DFT results

Cu2GaAlO4 (P-3m1) was studied in DFT-PBE, where its Hill-averaged shear modulus GH equals 67.86 GPa, its Hill-averaged Young's modulus equals 178.2 GPa, its elastic tensor component C11 equals 250.2 GPa, its elastic tensor component C12 equals 77.10 GPa and its elastic tensor component C13 equals 88.26 GPa.
Within DFT-PBEsol, Hf₃SnO₈ (#71) is found to have a minimum optical phonon frequency ω_min at the Γ point (imaginary modes negative) of 56.00 cm^-1, a direction-averaged optical dielectric constant of 4.710 and an isotropically averaged refractive index n(λ → ∞) of 2.170.
Within PET-OMat-S (machine-learned potential), D022 TaAl₃ (#139) (+2% uniaxial deformation along [110]) is found to have a minimum optical phonon frequency ω_min at the Γ point (imaginary modes negative) of 167.5 cm^-1.
P₄Te₃ (#166) was studied in optB88-vdW (remark: doubtful), where its density of states within about 0.2 eV of the Fermi energy equals 0.115 states/eV per atom.
SnGeSi6 (Cm) (+0.8% biaxial strain in the (010) plane) was studied in vdW-DF-cx, where its theoretical min. direct gap equals 0.604 eV.
In₂O (#224) was studied in DFT-PBEsol, where its density of states within about 0.2 eV of the Fermi energy equals 0.526 states/eV per atom.
Within DFT (r2SCAN), GaAl₃N₄ (#8) is found to have a theoretical min. direct gap of 4.182 eV. Experiment gives Al0.75Ga0.25N (alloy, wurtzite, P63mc) a band gap of 5.25 eV (film, 300 K, deep-UV photoluminescence).
BaZnOS (#63) (+3.6% biaxial strain in (100), no Poisson relaxation) was studied in DFT-PBEsol, where its avg. NN distance rNN equals 2.309 Å, its shortest S–neighbor distance in the first coordination shell equals 2.327 Å and its maximum distance from S to its first-shell neighbors equals 2.327 Å.